tetragonal BiOI in P4/nmm, start: r²SCAN by GW (G₀W₀@r2SCAN) → calculated energy gap 2.8 eV; vs expt.: band gap 1.83 eV (tetragonal, powder, UV-vis diffuse reflectance)